[MS2] HfCuGa in P63/mmc: volume = 15.7 Å³/atom
[r2SCAN+DMFT at 600 K with a fixed double counting, paramagnetic] As3CaFe5 in P2_1/m: paramagnet's gap by DMFT = 0.0 eV, largest instantaneous local moment along one axis by DMFT = 2.47 μB, lasting local moment by DMFT = 2.04 μB
[r2SCAN+U] Cu2NiO5Si in C2/m: net moment = 0.00 μB/atom
[DFT-r2SCAN] B6MgNb2(0001) surface in P6/mmm: work function = 3.76 eV
[diffusion Monte Carlo on cohesion (with LDA's fixed nodes, against r2SCAN)] Al4O7Sr in C2/c: correction by diffusion Monte Carlo to the cohesive energy = -0.01 eV per atom
[DFT-HSE06] Rb3Au2Br in I4/mmm: calculated band gap = 3.14 eV
[DFT-r2SCAN] CrFeO3(0001) surface in R3c (remark: may be polar): surface energy = 1.63 J/m2
[DFT-r2SCAN] GaNTi3 in Cmcm: density = 5.58 g/cm³, energy above competing phases = -64 meV/atom, cohesive energy = 5.51 eV/atom, states at Fermi level = 0.56 per eV per atom
[DFT-r2SCAN] CoCrIr2 in Pmmn: bulk modulus = 236 GPa
[a learned potential, Reuss's bound at 300 K, on a structure that the potential relaxed and DFT didn't] AlAs: Reuss bulk modulus at 300 K by a learned potential = 78.3 GPa; vs lab value: bulk modulus 77 GPa (zincblende)
[DFT-PBEsol] Co2Al5 in P63/mmc: bulk modulus = 137 GPa
[DFT-r2SCAN] Y4Cd3In in R-3m: net moment = 0.00 μB/atom
[DFT-r2SCAN] Cd2O3Zn in Imm2: density = 6.40 g/cm³, energy above competing phases = 77 meV/atom, cohesive energy = 3.33 eV/atom
[DFT-r2SCAN] ScMo2O6 in P21/c: bulk modulus = 222 GPa
[DFT-r2SCAN] Ce2Ga5Ni5 in Pmmm (remark: the magnetic order is undecided): largest atomic moment = 0.57 μB, magnetisation = 0.00 T, size of the spin polarisation at Fermi level = 2 %, lead of parallel spins over the best other order = -3 meV per magnetic atom
[DFT-r2SCAN] Fe4Mn in Fmmm: density = 7.64 g/cm³, energy above competing phases = 86 meV/atom, cohesive energy = 4.29 eV/atom, states at Fermi level = 0.78 per eV per atom
[DFT-r2SCAN] N5Zr8 in P-4m2: volume = 15.0 Å³/atom
[AFQMC on cohesion (against r2SCAN+rVV10)] antiperovskite Sr3SbN in Pm-3m: correction by AFQMC to the cohesive energy = -0.26 eV per atom
[the RPA on the bulk modulus (on r2SCAN's orbitals)] AlLa3MgO8Sr in Amm2: bulk modulus by the RPA = 156.1 GPa
[DFT-r2SCAN] Ga5La3O14Ta in P321: density = 6.31 g/cm³, energy above competing phases = 73 meV/atom, cohesive energy = 5.92 eV/atom, states at Fermi level = 0.14 per eV per atom
[r2SCAN+rVV10] CdPdTeO6 in P-31c: shear modulus = 57 GPa, Young's modulus = 151 GPa
[DFT-r2SCAN] As2GaK2Na in Ibam: volume = 27.3 Å³/atom; vs lab value: volume 27.31 Å³/atom (diffraction)
[DFT-r2SCAN] Ag2B2Te3S in C2, (110) surface: surface energy = 0.25 J/m2
[DFT-r2SCAN] AgI4K5 in I4/m: bulk modulus = 12 GPa
[DFT-r2SCAN] CS3Sc4 in I4/mmm: calculated band gap = 0.00 eV
[DFT-r2SCAN] BeCdGe2P4(121) surface in I-4: surface energy = 0.84 J/m2
[DFT-r2SCAN] La15Ni8O32 in Cm (remark: the magnetic order is undecided): net moment = 0.16 μB/atom
[DFT-r2SCAN] Y2RuGe2 in C2/m (remark: the magnetic order is undecided): largest atomic moment = 0.06 μB, magnetisation = 0.02 T, size of the spin polarisation at Fermi level = 26 %, lead of parallel spins over the best other order = 2 meV per magnetic atom
[r2SCANh] Ba2CoO6Re in Fm-3m: calculated least direct gap = 1.20 eV, density = 7.79 g/cm³, energy above competing phases = -25 meV/atom
[r2SCAN+U] Al2Bi2Fe2O9 in Pbam: largest atomic moment = 3.97 μB, magnetisation = 0.00 T, lead of parallel spins over the best other order = -15 meV per magnetic atom
[diffusion Monte Carlo on cohesion (with LDA's fixed nodes)] Li4O7P2 in P-1: cohesive energy by diffusion Monte Carlo = 5.10 eV per atom
[DFT-PBEsol] low-temperature Al11Mn4: energy of formation = -0.26 eV/atom; vs lab value: formation enthalpy -318.1 kJ/mol